DFT results

formula & space group & theory & volume per atom [Å³ per atom] & lab value \\
\hline
C$_{10}$H$_{10}$HgI$_{2}$N$_{4}$ & P-1 & r2SCAN+rVV10 & 13 & - \\
C$_{10}$H$_{12}$N$_{4}$O$_{5}$ & P-1 & r2SCAN+rVV10 & 9 & - \\
Ba3Ca & Fm-3m & DFT (r2SCAN) & 59 & - \\
Ag1 Na2 S4 U1 & P2/m & DFT (r2SCAN) & 22 & - \\
Co2Si & Pbcm & DFT (r2SCAN) & 11 & Co2Si (Pnma): volume 10.89 Å³/atom (diffraction) \\
Bi1 O4 Pd2 & I4$_{1}$/a & DFT (r2SCAN) & 12 & - \\
Fe1 Mn1 Ta1 Zr1 & F-43m & DFT (r2SCAN) & 15 & - \\
antiferroelectric NaCN & Pmmn & DFT (r2SCAN) & 16 & - \\
P1 Pb1 Rb1 Se4 & P2$_{1}$/m & r2SCAN+rVV10 & 30 & - \\
Sc5Si6 & Cmmm & DFT (r2SCAN) & 18 & - \\
Ag3 Sn5 Sr2 & Ibam & DFT (r2SCAN) & 27 & - \\
F9 K5 Pa1 & Cmc2$_{1}$ & DFT (r2SCAN) & 17 & - \\
Au2 Ba2 In1 & Cmmm & DFT (r2SCAN) & 32 & - \\
Pt1 Sr2 Zn7 & P-4m2 & DFT (r2SCAN) & 20 & - \\
BaSr5Ca6 & Immm & DFT (r2SCAN) & 50 & - \\
Fe2 Ge1 V1 & Fm-3m & DFT (r2SCAN) & 12 & - \\
Au5 In2 Sr1 & Immm & DFT (r2SCAN) & 23 & - \\
Cd3 Cu2 P10 & R3m & DFT (r2SCAN) & 19 & - \\
Al4 Hf1 Ti1 & F-43m & DFT (r2SCAN) & 16 & - \\
Sb10 Se3 & R-3m & r2SCAN+rVV10 & 29 & - \\
Ba3Zn2Ga3 & C2/m & DFT (r2SCAN) & 30 & - \\
La6 Sb2 Se3 Si1 & C2/m & r2SCAN+rVV10 & 31 & - \\
Ca3Au3Sn2 & Cmcm & DFT (r2SCAN) & 25 & - \\
In1 Pa1 Se3 & Cmcm & r2SCAN+rVV10 & 30 & - \\